First-principles data

Task: estimate the revPBE result for rocksalt RbH.
Answer: a 6.194 Å
As measured, RbH (Fm-3m) has a = 6.037 Å (rock salt, X-ray diffraction).

Q: What does HSEsol give for ZrNiSn half-Heusler?
A: The a is 6.044 Å.
Experiment gives it a = 6.099 Å.

Task: estimate the BLYP result for TlGaTe2 (I4/mcm).
Answer: a 9.072 Å and c 7.148 Å
Experiment gives it a = 8.43, c = 6.858 Å (TlSe type, 298 K, X-ray powder diffraction).

Q: What does r2SCAN+D3 give for Na2ZnGe2S6 (Cc)?
A: The a is 7.188 Å, the b is 12.293 Å, the c is 11.403 Å and the beta is 99.82 degrees.